## monoclinic HfO₂(0 0 1) surface (P2₁/c), 7.8 Å film
PBE results
CBM depth below vacuum: 3.0 eV
experiment: HfO2 (phase not stated): electron affinity 2.5 eV

## CaNi₂Si (P6₃/mmc), copper-on-nickel substitution (CuNi), 1 in 16
PBEsol results
substitution energy E_sub: 0.4 eV

## rutile CrO₂(1 0 0) surface, 4.4 Å film
PBEsol results
mean density of states in a window of roughly ±0.2 eV centred on E_F: 0.351 states/eV per atom
electron spin polarization in an energy window around E_F: 100 %

## InGaSeTe (R3m), ultrathin sheet, 2 layers
HSE06@PBE results
calculated E_g (direct): 1.726 eV

## CuGaAl (F4̄3m), neutral copper vacancy (VCu), 24-atom cell, from the pure elements
PBEsol results
energy of formation: 1.1 eV

## Mo₃InSe₃ (P6₃/m), chromium-on-molybdenum substitution (CrMo), 1 in 12
SevenNet-0 (machine-learned potential) results
substitution energy E_sub: 0.5 eV

## Hf₂ZrSe₅Te (Cm), ultrathin sheet, 1 layer
PET-OMat-S (machine-learned potential) results
remark: doubtful: it includes the strain energy of another functional's geometry
formation energy per atom: -1.3 eV/atom

## MgNiO2 (R-3m), neutral O vacancy, 28-atom cell
r2SCAN results
calculated width of the largest electronic gap close to E_F: 1.383 eV
calculated E_LUMO − E_HOMO: 0.000 eV

## AuAg3 (P63/mmc), (0001) surface, 9.4 Å film
PBEsol results
surface energy: 1.0 J m⁻²

## Mg₁₆ScAl₁₂ (I4̄3m), silver-on-magnesium substitution (AgMg) (16-fold site), 1 in 16
r2SCAN results
remark: doubtful
substitution energy E_sub: 0.1 eV

## K2NaCl3 (P-3m1), (11-20) surface, 8.6 Å film
HSE06@PBE results
valence band maximum below the vacuum level: 7.0 eV

## α-As₂Te₃, ultrathin sheet, 2 layers
PBE+D3(BJ) results
cleaving energy: 0.6 J m⁻²

## diamond-cubic Ge(0 0 1) surface, 10.0 Å film, hydrogen-capped
SevenNet-l3i5 (machine-learned potential) results
surface energy referenced to the bulk and molecular H₂: 0.703 J m⁻²

## BiSbTe₃ (P2/m), ultrathin sheet, 2 layers
r2SCAN+D3(BJ) results
CBM depth below vacuum: 4.3 eV

## ordered PtSe₁.₅S₀.₅, ultrathin sheet
PBEsol results
remark: doubtful
valence band maximum below the vacuum level: 6.0 eV

## Hf5CPN3 (Cm)
PET-OMat-S (machine-learned potential) results
atomic volume: 13 Å³/atom

## PbGeSSe (Pmn21), (100) surface, 4.1 Å film
HSE06 results
calculated VBM–CBM gap: 1.7 eV

## cubic K2PtBr6 (Fm-3m), (111) surface, 11.5 Å film
HSE06@PBE results
calculated VBM–CBM gap: 2.3 eV

## Ag2O, (111) film, about 8 Å thick, with S for the outermost O
optB86b-vdW results
CBM depth below vacuum: 4.5 eV

## rock-salt PbTe (Fm-3m), (110) surface, 13.9 Å film
HSE06@PBE results
CBM depth below vacuum: 3.8 eV
experiment: PbTe (cubic, Fm-3m): electron affinity 4.6 eV (298 K)

## zinc-blende GaSb (F-43m)
PBEsol results
isotropic aggregate V_P: 4.074 km/s
shear sound speed (polycrystalline): 2.358 km/s
Debye temperature derived from elastic moduli: 255.0 K
experiment: longitudinal speed of sound 4.26 km/s (298 K), transverse speed of sound 2.52 km/s, Debye temperature 270 K (ZnS type)

## CoPtPdNi(1 1 0) surface (P4mm), 3.8 Å film
PBEsol results
mean nearest-neighbour distance: 2.468 angstrom
slab thickness d between the centres of the outermost atoms: 1.937 angstrom
shortest interatomic contact: 2.395 angstrom

## beta-HgS (F-43m)
PBEsol results
atomic volume: 26 Å³/atom
experiment: volume 25.05 Å³/atom (diffraction)

## W3Cr2MoN6 (R3)
PBE results
calculated VBM–CBM gap: 0.0 eV

## Mg2TiSiO6 (R3), neutral Mg-on-Ti antisite, 40-atom cell, from the pure elements
RPBE results
remark: doubtful: it includes the strain energy of another functional's geometry
energy of formation: 6.4 eV

## chalcopyrite AgInS2 (I-42d), (110) surface, 6.2 Å film
PBEsol results
CBM depth below vacuum: 4.3 eV

## Hf4CN2 (I-4m2), As substituting for N (site 1 of 2), 1 in 10
PBEsol results
mean density of states in a window of roughly ±0.4 eV centred on E_F: 0.472 states/eV per atom

## ordered SnS₁.₅Te₀.₅ (Pm)
PBE+D3(BJ) results
ρ_calc: 5.159 g/cm^3
mean nearest-neighbour distance: 2.649 angstrom
a-axis lattice constant: 6.562 angstrom
unit-cell edge length b: 3.745 angstrom
cell length c: 12.09 angstrom
β (conventional cell): 91.50 °

## CrP(112̄0) surface (P6₃/mmc), 7.6 Å film
LDA results
remark: doubtful
mean density of states in a window of roughly ±0.2 eV centred on E_F: 0.839 states/eV per atom

## Zn₃S₂Se(0 1 0) surface (Imm2), 11.6 Å film
HSE06@PBE results
valence band maximum below the vacuum level: 6.5 eV

## Ga₃Sb₂P(0 1 0) surface (Imm2), 12.5 Å film
r2SCAN results
surface energy: 0.6 J m⁻²

## ordered PdGe₀.₅Si₀.₅ (Pmn2₁)
MACE-MPA-0 (machine-learned potential) results
lowest zone-center optical phonon frequency (negative if imaginary): 80.73 cm⁻¹